low cristobalite (silicon dioxide), (001)-oriented surface, t_film = 7.1 Å / PW91 / ionisation energy 8.20 eV [experiment: SiO2 (amorphous): ionisation energy 9.4 eV]
carbon in Fd3̄m, (111)-oriented surface, film thickness: 18.6 Å, termination: H / LDA / ionisation energy 3.70 eV
rutile TiO2 in P42/mnm, (100) surface, 9.2 Å film / PBEsol / ionisation energy 7.71 eV [experiment: TiO2 (P42/mnm): ionisation energy 8.2 eV ((110) face)]
ordered Hf₀.₅Zr₀.₅S₁.₅Se₀.₅ in Pm, 2D form, 2 monolayers / rev-vdW-DF2 (remark: doubtful) / ionisation energy 6.33 eV